Calculated properties

| Crystal | Space group | Functional | Result | experiment |
|---|---|---|---|---|
| In5Br3Cl2 | C2/m | r2SCAN+rVV10 shifted to the HSE06 gap | calculated optical absorption onset relative to Eg 0.03 eV; direct absorption edge (α = 10 μm⁻¹) 2.86 eV; direct optical absorption coefficient α at λ = 589 nm 5.9 per μm; theoretical maximum power conversion efficiency of a 0.5 μm thick solar cell from direct absorption 31.0 % | - |
| titanium rhodium germanide TiRhGe | P-62m | r²SCAN | ρλ along the worst axis 25.0 ×10⁻¹⁶ Ω m² | - |
| Nb2 P1 S10 Tl1 | Pc | r2SCAN+rVV10 | number of electrons in occupied 6s states per Tl atom 2.0; band center ε_6s − E_VBM of occupied Tl states -4.76 eV; number of electrons in occupied 6p states per Tl atom 0.8; number of electrons in occupied 4d states per Nb atom 4.0; number of electrons in occupied 3p states per P atom 2.8; number of electrons in occupied 3p states per S atom 4.3 | - |
| Ge1 Mg1 P2 | P-4m2 | r²SCAN | magnitude of e²qQ/h at the Ge site 3.58 MHz; highest Ge NQR frequency 0.596 MHz; EFG tensor eigenvalue Vzz for P -11.8 ×10²¹ V/m²; η of the EFG at P 0.66 | - |
| calcium scandium tantalum nitride Ca3ScTa3N8 | R-3m | r²SCAN | magnitude of e²qQ/h at the Sc site 7.09 MHz; highest Sc NQR frequency 1.52 MHz; EFG tensor eigenvalue Vzz for Ta 23.6 ×10²¹ V/m²; η of the EFG at Ta 0.22; magnitude of e²qQ/h at the Ta site 1812 MHz; highest Ta NQR frequency 386 MHz | - |
| intermetallic YbAl3 | Pm-3m | r²SCAN | bulk modulus B 76 GPa | bulk modulus = 65.2 GPa (powder, 295 K, synchrotron X-ray diffraction in a diamond anvil cell to 40 GPa) |
| intermetallic YZrRh | Pnma | r²SCAN | Bader partial charge averaged over Y sites 1.50 e; Bader partial charge averaged over Zr sites 1.16 e; Bader partial charge averaged over Rh sites -2.66 e | - |
| intermetallic Zr4PtCu | Cmmm | r²SCAN | Bader partial charge averaged over Pt sites -2.09 e; Bader partial charge averaged over Cu sites -1.00 e | - |
| Cs2CrCl4F2 | C2/m | r2SCAN+U+rVV10 | electron DOS effective mass 5.3 m₀; effective density of states for electrons at T = 300 K 3.1e+20 cm⁻³; energy separation to the next conduction band of the same spin 1.75 eV; energy separation to the opposite-spin conduction band minimum 1.71 eV; hole effective mass 3.6 m₀; hole density-of-states effective mass 4.4 m₀ | - |
| sodium neptunium vanadium sulfide Na4Np3VS8 | R-3m | r²SCAN | EFG tensor eigenvalue Vzz for V -0.82 ×10²¹ V/m²; η of the EFG at V 0.00; magnitude of e²qQ/h at the V site 1.04 MHz; highest V NQR frequency 0.222 MHz | - |
| Mg3 O12 Si4 | Cc | r2SCAN+rVV10 | CBM effective mass 6.90 m₀ | - |
| S3 Sb1 Ti1 | Pnma | r2SCAN+rVV10 | electronic density of states N(EF) with SO coupling 0.20 per eV per atom | - |
| Na6FeH8 | Fm-3m | r²SCAN | electron DOS effective mass 1.6 m₀; effective density of states for electrons at T = 300 K 5.2e+19 cm⁻³; gap to the next-higher conduction band 2.06 eV; hole effective mass 20 m₀; hole density-of-states effective mass 32 m₀; effective density of states for holes at T = 300 K 4.6e+21 cm⁻³ | - |
| intermetallic Sr5Zn2In | I4/mcm | r²SCAN | average Bader volume per Sr atom 26.3 Å^3; average Bader volume per Zn atom 43.9 Å^3; average Bader volume per In atom 76.7 Å^3 | - |
| Cu2 Mn3 Ni1 O24 P6 | P1 | r2SCAN+U | Bader partial charge averaged over Cu sites 1.39 e; Bader partial charge averaged over Ni sites 1.47 e; Bader partial charge averaged over Mn sites 2.14 e; Bader partial charge averaged over P sites 3.89 e; Bader partial charge averaged over O sites -1.42 e | - |
| barium silver tin antimonide Ba2Ag4Sn3Sb | P-4m2 | r²SCAN | magnitude of e²qQ/h at the Sb site 244 MHz; highest Sb NQR frequency 73.2 MHz | - |
| silver tantalum chloride AgTaCl6 | R-3 | r2SCAN+rVV10 | EFG tensor eigenvalue Vzz for Ag -0.28 ×10²¹ V/m²; η of the EFG at Ag 0.00; EFG tensor eigenvalue Vzz for Ta 0.60 ×10²¹ V/m²; η of the EFG at Ta 0.00; magnitude of e²qQ/h at the Ta site 46.4 MHz; highest Ta NQR frequency 9.93 MHz | - |
| intermetallic Y2Ir2Zn | C2/c | r²SCAN | average volume per atom 20 Å³/atom | - |
| intermetallic Y5CuIn4 | P4/mmm | r²SCAN | Fermi-level density of states 0.58 per eV per atom | - |
| TlSrI3 | Cmcm | r2SCAN shifted to the HSE06 gap with spin–orbit coupling | refractive index extrapolated to infinite wavelength 2.10; clamped-ion dielectric permittivity ε(∞) 4.41; refractive index at 589 nm 2.20; optical birefringence (λ → ∞) 0.060; double refraction for 589 nm light 0.073; constringence 15 | - |
| La3BeSbS7 | P63 | r²SCAN | modulus of elasticity in shear 25.8 GPa; modulus of elasticity 65.4 GPa; Poisson ratio 0.27; crystal density 4.45 g/cm3; inverse volume compressibility 46.1 GPa; elastic anisotropy index Aᵁ 0.73 | - |
| intermetallic Ca3Ag2AuIn3 | P-62m | r²SCAN | elastic stiffness constant C11 85.9 GPa; elastic stiffness constant C12 35.8 GPa; elastic stiffness constant C13 51.6 GPa; elastic stiffness constant C33 52.4 GPa; elastic stiffness constant C44 30.8 GPa | - |
| intermetallic NbPd2Zn3 | P4/mmm | r²SCAN | Bader partial charge averaged over Nb sites 0.59 e; Bader partial charge averaged over Pd sites -0.49 e; Bader partial charge averaged over Zn sites 0.13 e | - |
| intermetallic La6FeGa2 | P-62m | r²SCAN | Bader partial charge averaged over La sites 0.85 e; Bader partial charge averaged over Fe sites -1.59 e; Bader partial charge averaged over Ga sites -1.76 e | - |